Computed values

Task: estimate the DFT-HSE06 result for the SnPbS2(110) surface (P4/mmm) (11.8 Å film).
Answer: electron affinity 2.92 eV

As measured, InSe (layered, R3m) has an electron affinity of 4.45 eV (few layers).
Q: What does r²SCAN+rVV10 give for a two-dimensional crystal of InSe (R3m) (1 layer)?
A: The electron affinity is 4.23 eV.

Task: estimate the PW91 result for the Si3C(100) surface (Pmn21) (6.7 Å film).
Answer: electron affinity 4.61 eV

Task: estimate the DFT-PBEsol result for the SnGe2Te3(010) surface (Cm) (4.2 Å film).
Answer: electron affinity 3.99 eV

Task: estimate the HSE06@PBE result for a sheet of Bi2SSeTe (R3m) (2 layers) (remark: doubtful).
Answer: electron affinity 5.14 eV

Task: estimate the HSE06@PBE result for a two-dimensional crystal of W2SSe3 (Pmc21) (2 layers) (remark: doubtful).
Answer: electron affinity 3.77 eV

Q: What does WC give for the CaMgGe(110) surface (F-43m) (14.4 Å film)?
A: The electron affinity is 2.47 eV.

Q: What does r²SCAN+D4 give for the Cd2HgTe3(100) surface (I-4m2) (4.7 Å film)?
A: The electron affinity is 3.78 eV.

Q: What does DFT (LDA) give for the Bi2O2Se(101) surface (I4/mmm) (3.7 Å film)?
A: The electron affinity is 3.65 eV.

Q: What does HSE06@PBE give for the (001) surface of GeSi3 (P2/m) (20.3 Å film, hydrogen-capped)?
A: The electron affinity is 3.50 eV.

Q: What does vdW-DF2 give for the Ga2AsSb(11-20) surface (P3m1) (4.2 Å film)?
A: The electron affinity is 3.78 eV.

Q: What does rev-vdW-DF2 give for a sheet of WSTe (P-3m1) (1 layer) (remark: doubtful)?
A: The electron affinity is 3.26 eV.

Task: estimate the DFT-PBE result for a two-dimensional crystal of Ga2SeS (remark: doubtful).
Answer: electron affinity 4.17 eV

In the lab, HfO2 (phase not stated) shows an electron affinity of 2.5 eV.
Task: estimate the DFT-r2SCAN result for the rutile HfO2(001) surface (4.9 Å film).
Answer: electron affinity 1.87 eV

Q: What does RPBE give for the TiSnS4(110) surface (Imma) (12.5 Å film)?
A: The electron affinity is 5.38 eV.

Q: What does DFT-PBE give for the LaSH(100) surface (P4/nmm) (4.1 Å film)?
A: The electron affinity is 2.83 eV.